Within PET-MAD-S 1.6 (machine-learned potential), H2HfMoO6 (space group R-3) is found to have a V/N of 9.0 Å^3/atom.

zinc-blende HgSe (space group F-43m) was studied in LDA, where its V/N equals 28.1 Å^3/atom. In experiments on HgSe (F-43m), the volume is 28.15 Å³/atom (diffraction).

Within GGA-PBE, Sr₂PtTeO₆ (space group I4/m, no. 87) (under biaxial strain of -1.5% in the (100) plane) is found to have a V/N of 13.7 Å^3/atom.

Within BLYP, MgZn₄S₅ (space group R3m, no. 160) (P = 4 GPa) is found to have a V/N of 20.8 Å^3/atom.

Within PET-OMat-S (machine-learned potential), ScNbGe₂ (space group Pmn2₁, no. 31) is found to have a V/N of 18.0 Å^3/atom.

TiWO₅ (space group Pmn2₁, no. 31) (under biaxial strain of +0.8% in the (001) plane) was studied in GGA-PBE, where its V/N equals 13.7 Å^3/atom.

Within SevenNet-0 (machine-learned potential), InFeO₃ (space group Pm3̄m, no. 221) is found to have a V/N of 11.4 Å^3/atom. As measured, InFeO3 (P63/mmc) has a volume of 11.67 Å³/atom (296 K, diffraction).

Within r²SCAN, CaSrHg₂ (space group Fm3̄m, no. 225) is found to have a V/N of 29.0 Å^3/atom.

SnSiO4 (space group P21) was studied in GGA-PBEsol, where its V/N equals 14.7 Å^3/atom.

ZrNiGe₂ (space group Pmn2₁, no. 31) (under biaxial strain of +1.5% in the (001) plane) was studied in PET-OMAD-S (machine-learned potential), where its V/N equals 16.1 Å^3/atom.

Within PET-OMat-S (machine-learned potential), TiNi3GeSi3 (space group Pm) (+1.5% biaxial strain in the (001) plane) (remark: doubtful: it relaxed to a cell whose proportions differ from the given one's by over 8%) is found to have a V/N of 13.7 Å^3/atom.

Within MACE-MPA-0 (machine-learned potential), Ni₃Ag₃Sn₂ (space group Pmm2, no. 25) (-0.8% strain applied along the [001] axis) is found to have a V/N of 16.1 Å^3/atom.

Within SevenNet-l3i5 (machine-learned potential), Sr2ZrRuO6 (space group I4/m) is found to have a V/N of 13.5 Å^3/atom.

Hf₂VCN₂ (space group Immm, no. 71) (under biaxial strain of +2.4% in the (001) plane) was studied in GGA-PBE (remark: doubtful), where its V/N equals 11.5 Å^3/atom.

Within GGA-PBEsol, In₂GaSb₃ (space group Imm2, no. 44) (-3% strain applied along the [010] axis) is found to have a V/N of 31.8 Å^3/atom.

Within MACE-MPA-0 (machine-learned potential), Sr2TiOsS6 (space group I4/m) is found to have a V/N of 21.0 Å^3/atom.